DFT results

Formula & Space group & System & Theory & Remark & Result & measured \\
\hline
SrBi2O6 & P-31m, no. 162 & - & DFT (PBEsol) & - & calculated min. direct gap 1.597 eV & - \\
Sn6Se2Te3S & C2, no. 5 & - & DFT (PBEsol) & - & cell parameter a 7.442 angstrom; lattice parameter b 12.96 angstrom; cell parameter along the c axis 7.464 angstrom; ρ 6.297 g cm⁻³; average distance from each atom to its closest neighbor 2.948 angstrom; interaxial angle β in the conventional cell 109.8 deg & - \\
La2Ag2O5 & C2/m, no. 12 & ε_biax = -4.5% in the (100) plane & MS0 & - & average DOS within approximately ±0.2 eV of the Fermi level 0.275 states/eV per atom & - \\
Hg4MgZnSe4Te2 & C222, no. 21 & - & DFT (PBEsol) & - & compression modulus 49 GPa & - \\
Ba3Sc2ZrS5O4 & P1 & - & MS-PBEl & doubtful: it includes the strain energy of another functional's geometry & mixing enthalpy with respect to P-3m1 Ba3Sc2ZrO9 and P-3m1 Ba3Sc2ZrS9 -131.8 meV atom⁻¹ & - \\
AgTeO & P1, no. 1 & ε_biax = -1% in the (001) plane & HSE12 & - & calculated min. direct gap 2.211 eV & - \\
ScGa2AlN4 & P3m1 & - & PET-OMat-S (machine-learned potential) & - & average volume per atom 12.2 Å3/atom & - \\
LaSc2O4I & P4/mmm, no. 123 & - & r2SCAN meta-GGA & - & m_e* 0.76 m_0 & - \\
CaSnS2 & P4/mmm, no. 123 & - & DFT (PBEsol) & without LO-TO splitting & top zone-centre optical mode 229 1/cm & - \\
NiAs-type ScTe & P63/mmc & - & MS-B86bl & doubtful & mean Fermi velocity ⟨v_F⟩ 3.170 10⁵ m/s & - \\
Cu2O3 & Fdd2, no. 43 & - & WC & - & average volume per atom 9.5 Å3/atom & - \\
Zr2MoAg & P4/mmm & - & DFT (PBEsol) & - & average DOS within approximately ±0.2 eV of the Fermi level 0.844 states/eV per atom; mean Fermi velocity ⟨v_F⟩ 3.802 10⁵ m/s; Voigt–Reuss–Hill shear modulus 34.64 GPa; E_VRH 95.62 GPa; second-order elastic constant C11 211.2 GPa; second-order elastic constant C12 113.5 GPa & - \\
MgPd2Sb & Immm, no. 71 & - & BLYP & - & average volume per atom 18.9 Å3/atom & - \\
ZnAl2SeTe3 & P1, no. 1 & - & DFT (PBEsol) & - & compression modulus 36 GPa & - \\
ordered Mg0.75Cd0.25O & Pmmm, no. 47 & - & DFT-LDA & - & average volume per atom 10.1 Å3/atom & - \\
hexagonal HfB2 & - & +3% strain applied along the [11-20] axis & TM & - & average volume per atom 9.9 Å3/atom & unstrained HfB2 (P6/mmm): volume = 9.90 Å³/atom (diffraction) \\